First-principles data

crystal  space group  case  theory  remark  volume [Å³/atom]  expt.
ordered NiSn₁.₂₅Ge₀.₇₅  P4̄3m  +2.4% [001] uniaxial strain  DFT-LDA  -  18  -
CaWO4  P2/c  -  r2SCAN meta-GGA  -  13  CaWO4 (I41/a): volume 13.03 Å³/atom (diffraction)
Cs₂Ag₂TiS₄  C222  -  HSE12s+SOC  -  29  Cs2Ag2TiS4 (P42/mcm): volume 27.35 Å³/atom (153 K, diffraction)
KGeO₆I  P312  +1.2% [11̄00] uniaxial strain  r²SCAN+D3(BJ)  -  15  -
NbIn₃  I4/mmm  -  r2SCAN meta-GGA  -  21  -
Sr₃CaSO₃  Pm3̄m  -  rSCAN  -  20  -
BaSnF₄  Amm2  -  SevenNet-0 (machine-learned potential)  -  20  -
ordered Sn₀.₃₇₅Si₀.₆₂₅  R3m  at 2 gigapascals  HSE06 hybrid DFT  -  25  -
HfNb₃PdIn  P1  -  HSE06 hybrid DFT  -  18  -
Li₂Tl₂STe₃  C2  -  mBEEF  -  31  -
MoMn3Ge2C2  P3m1  -  HSE06 hybrid DFT  doubtful: the cell isn't fully relaxed  13  -
NiPt5Co2  I4/mmm  -  PET-OMat-S (machine-learned potential)  -  14  -